DFT results

According to r²SCAN, AuZn2Ag (P4/mmm) has a density of 11.59 g/cm³, an average nearest-neighbour interatomic distance of 2.720 Å, a unit-cell parameter a of 3.161 Å, a unit-cell parameter c of 6.247 Å and an avg. NN distance at the Ag site (10 neighbors) of 2.816 Å.
According to r²SCAN, Cu₂CdSiS₄ (Pmn2₁, no. 31) (under 7.5 GPa) has a volume per atom of 17.7 Å^3/atom. In experiments on Cu2CdSiS4 (Pmn21) at ambient pressure, the volume is 19.24 Å³/atom (diffraction).
According to mBEEF, Mn₂IrNi₃Ga₂ (P4̄m2, no. 115) has a DOS within ~0.2 eV of E_F of 0.355 states/eV per atom, a spin polarization near E_F of -7.18 % and a highest spin magnetic moment among all atomic sites of 3.767 μ_B.
At the r²SCAN level, an ultrathin sheet of MgB₁₂ shows a work function of 5.75 eV.
According to PET-OMat-S (machine-learned potential), TaNbW₂C₃ (R3m, no. 160) has a min. optical phonon freq. at Γ (imag. as negative) of 55.54 cm^-1.
At the GGA-PBEsol level, Ti₂GeAs₃ (P4̄m2, no. 115) (in the unit cell of Hf₂GeAs₃) shows a calculated electronic band gap of 0.00 eV.
According to SevenNet-0 (machine-learned potential), RuNi₇Ge₄ (P3̄m1, no. 164) has a volume per atom of 12.2 Å^3/atom.
At the MACE-MPA-0 (machine-learned potential) level, Tl₂CdSiS₄ (I4̄2m, no. 121) shows a K_0 of 27 GPa.
According to HSE06, Ca₂SF₂ (P3̄m1, no. 164) has a calculated electronic band gap of 4.78 eV.
According to GGA-PBEsol, InAlS₃ (Pm3̄m, no. 221) has a min. optical phonon freq. at Γ (imag. as negative) of -110.0 cm^-1.
According to HSE06, RbFeF₆ (R3̄m, no. 166) (in the unit cell of RbRuF₆) has a highest spin magnetic moment among all atomic sites of 2.737 μ_B.
According to GGA-PBEsol, SnTe₂ (Pa3̄, no. 205) ((111) in-plane biaxial strain of +3%) has a volume per atom of 34.9 Å^3/atom.
At the mBEEF level, Rb2CuNiCl6 (P-3m1) shows a net spin moment of 0.30 μ_B/atom.
At the GGA-PBEsol level, Rb₂Na₂Pb₄SbAs₃ (Cm, no. 8) shows a volume per atom of 32.4 Å^3/atom.
According to HSE06, Ta₆FeP₂ (P6̄2m, no. 189) has a calculated electronic band gap of 0.00 eV.
According to r²SCAN, In₃Al₄As₄Bi₃ (R3m, no. 160) (under 2 GPa) has a volume per atom of 28.1 Å^3/atom.
At the rev-vdW-DF2 level, Cu2MoCl6 (R-3) shows a net spin moment of 0.22 μ_B/atom.
At the HSE06 level, ZnMoH₆ (R3̄m, no. 166) shows a calculated electronic band gap of 1.16 eV.
According to rev-vdW-DF2, Pb₂ZnO₂Cl₂ (C2/m, no. 12) ((001) in-plane biaxial strain of +1.5%) has a volume per atom of 20.4 Å^3/atom.
According to GGA-PBEsol, 15R-SiC (+2.25% shear, axes [112̄0] and [11̄00]) has an electron band mass of 0.34 mₑ. Experimentally, unstrained SiC (15R, R3m) has an electron mass of 1 m_e.
At the r2SCAN+D3(BJ) level, SiH₄ (C2/c, no. 15) (remark: doubtful: two programs disagree under rev-vdW-DF2) shows a volume per atom of 12.1 Å^3/atom.
According to BLYP, A15 V₃Au has a DOS within ~0.2 eV of E_F of 1.784 states/eV per atom.
At the vdW-DF-cx level, ZnInGaSe₃Te (P1, no. 1) (ordered, space group P1, 67% unlike pairs) shows an electron band mass of 0.13 mₑ.
At the r²SCAN level, Na₅CuO₂Te (P4/mmm, no. 123) (remark: doubtful: the cell may not be fully relaxed) shows a calculated minimum direct energy gap of 2.015 eV.